First-principles data

## O4VZn2 (Imma)
r2SCAN results
largest atomic moment: 0.77 μB
magnetisation: 0.00 T
lead of parallel spins over the best other order: -16 meV per magnetic atom

## P16Pt16SrY15 (Fmm2)
r2SCAN results
volume: 19.2 Å³/atom

## Ga2Mo (Cmcm), (131)-oriented surface, slab: large
RPBE results
adsorption energy of OH by RPBE: -0.356 eV

## Pd5Sn (Cmme), (023) surface
RPBE results
work function: 4.76 eV

## Pt8Sb (I4/mmm)
r2SCAN results
volume: 15.8 Å³/atom

## MgMo2O4 (Pnma)
r2SCAN+U results
bulk modulus: 164 GPa

## NiSc2Si3 (Fmmm)
r2SCAN results
net magnetic moment: 0.00 μB/atom

## SiZnZr4 (P4/mcc), (001)-oriented surface
r2SCAN results
work function: 4.20 eV

## Co5Ni4 (I4/mmm)
r2SCAN results
density: 9.22 g/cm³
energy above competing phases: 24 meV/atom
cohesive energy: 4.69 eV/atom
states at Fermi level: 0.87 per eV per atom

## quaternary Heusler CoFeSiV, neutral cobalt vacancy, Co-rich conditions
r2SCAN results
formation energy: 0.94 eV

## Bi2Mo3O12 (P21/c)
HSE06 results
calculated least direct gap: 4.01 eV
calculated band gap with spin-orbit coupling: 3.74 eV
density: 6.03 g/cm³
energy above competing phases: 6 meV/atom
observed: band gap = 2.88 eV, density = 6.26 g/cm³ (single crystal)

## AlMn5 (Cmmm)
r2SCAN results
volume: 13.8 Å³/atom

## MnCoSi2 (P21)
r2SCAN results
shear modulus: 114 GPa
Young's modulus: 289 GPa

## Bi3O6Sc (R-3), interstitial nickel
the study of a defect (r2SCAN, against HSE06's band edges) results
defect's formation energy in mid-gap, under the growth that favours it: 1.19 eV
interstitial's formation energy in mid-gap, from its element: 0.99 eV

## O27ScSr26 (Fm-3m)
r2SCAN0 results
density: 5.09 g/cm³
energy above competing phases: 36 meV/atom

## Sr5Ge2N6 (P212121)
r2SCAN results
formation energy: -0.79 eV/atom

## Al5LiO8 (F-43m), (100)-oriented surface
r2SCAN+rVV10 results
remark: may be polar
surface energy: 1.66 J/m2

## CuNa2Se4Ta (P-42m)
r2SCAN results
static permittivity that screens a point charge: 4.1

## α-Fe6Ga5
r2SCAN results
shear modulus: 67 GPa
Young's modulus: 172 GPa

## MoRu2 (C2/m), (101) surface
r2SCAN results
surface energy: 2.78 J/m2

## Ga2SbSc5 (Cmcm), (110)-oriented surface
r2SCAN+rVV10 results
work function: 4.47 eV

## La2HfSe5 (Pnma)
r2SCAN+rVV10 results
formation energy: -2.08 eV/atom

## CdGe2Ho2 (P4/mbm), (100)-oriented surface
r2SCAN results
work function: 4.08 eV

## indium monoantimonide, (210)-oriented surface
r2SCAN+rVV10 results
surface energy: 0.66 J/m2

## CaGe2Rh3 (P6/mmm)
r2SCAN results
density: 8.03 g/cm³
energy above competing phases: 11 meV/atom
cohesive energy: 5.12 eV/atom
states at Fermi level: 0.36 per eV per atom

## common salt
r2SCAN+rVV10 results
shear modulus: 18 GPa
Young's modulus: 45 GPa
observed: shear modulus = 14.76 GPa (rock salt, 300 K, Hill average from single-crystal constants, ultrasonic pulse), Young's modulus = 40 GPa (polycrystal, hot forged)

## Ba2KO (Cmme)
r2SCAN+rVV10 results
volume: 54.6 Å³/atom

## Bi3S6Sb (P21/m)
r2SCAN+D4 results
volume: 25.1 Å³/atom

## BaCsNbSe4 (P21/m)
r2SCAN+rVV10 results
elongation of the equilibrium shape: 1.19
flatness of the equilibrium shape: 1.382
share of the equilibrium shape on its main form of face: 32 %
mean surface energy of the equilibrium shape: 0.26 J/m²
formation energy of a 5 nm particle: -1.469 eV per atom
sphericity of the equilibrium shape: 0.87

## trilithium tantalate (P2/c)
DD-r2SCANH with spin-orbit coupling results
calculated band gap: 7.56 eV
observed: Li3TaO4 (alloy, Fm-3m): band gap = 4.65 eV

## AgNa3Se2 (Ibam)
r2SCAN results
bulk modulus: 32 GPa

## BNZr4 (Imma)
r2SCAN results
formation energy: -0.91 eV/atom